Crystal; Space group; Case; Theory; Result; experiment
tetragonal barium fluoride (BaF2); P4/nmm; [110] axis strained uniaxially by -1%; GGA-PBEsol; theoretical min. direct gap 6.379 eV; unstrained BaF2 (Fm-3m): smallest direct gap 11.0 eV (far-UV reflectance)
cubic Ag3TlHfS4; P-43m; -; RS-DDH; theoretical band-gap energy 3.18 eV; -